compound, symmetry, theory, result, lab value
TlPd₂F₅, Imma, r2SCAN shifted to the HSE06 gap, calculated onset above band gap 0.33 eV; onset of direct absorption at 10 per μm 3.86 eV; direct absorption at 589 nm 0.00 per μm; efficiency of an ideal solar cell 0.5 μm thick by direct absorption 7.8 %, -
cerium monosilicide, Pnma, r²SCAN, site moments (Ce) 1.09 μB, -
Y2MgPdO6, P21/c, r²SCAN, elastic constant (C44) 100 GPa; elastic constant (C55) 70.5 GPa; elastic constant (C66) 100 GPa; elastic constant (C15) -4.8 GPa; elastic constant (C25) -4.2 GPa; elastic constant (C35) 9.6 GPa, -
Cs3Nb2S11, P21/c, r2SCAN+rVV10, mean Bader basin volume (Cs) 37.9 Å³; mean Bader basin volume (Nb) 12.2 Å³; mean Bader basin volume (S) 29.3 Å³, -
Ba2Cu2PuSe5, C2/m, r2SCAN+rVV10, field gradient Vzz (Ba) 4.78 ×10²¹ V/m²; field gradient's asymmetry (Ba) 0.80; quadrupole coupling size (Ba) 27.3 MHz; highest NQR line (Ba) 15.0 MHz; field gradient Vzz (Cu) -1.73 ×10²¹ V/m²; field gradient's asymmetry (Cu) 0.76, -
C₄H₄BrCsN₂O₃, P2₁/c, r2SCAN+rVV10, volume 13.7 Å³/atom, "volume = 14.39 Å³/atom (293 K, diffraction)"
AgPd₂Te₃, P3̄m1, r²SCAN, width of hyperbolic range 0.00 eV; mean interband ε2 from 800 to 2500 nm 33, -
SrGaH₅, Pnma, r²SCAN, distance to the next valence band 0.00 eV, -